Simulation summary

PbCd2SSe2 (P-3m1), +1.2% biaxial strain in the (0001) plane
functional: DFT (PBE)
theoretical smallest direct gap: 0.844 eV

InF3 (Pm-3m), on the lattice of ScF3
functional: GW (G0W0@PBE)
theoretical smallest direct gap: 8.938 eV
experiment: unstrained InF3 (R-3c): band gap 8.2 eV

Pd$_{3}$Nb$_{2}$S$_{8}$ (Pbam, no. 55)
functional: r²SCANh
theoretical smallest direct gap: 1.484 eV

rutile HfO$_{2}$
functional: hybrid DFT (HSE06)
theoretical smallest direct gap: 5.632 eV
experiment: HfO2 (monoclinic, P21/c): smallest direct gap 5.61 eV (powder, 300 K, diffuse reflectance)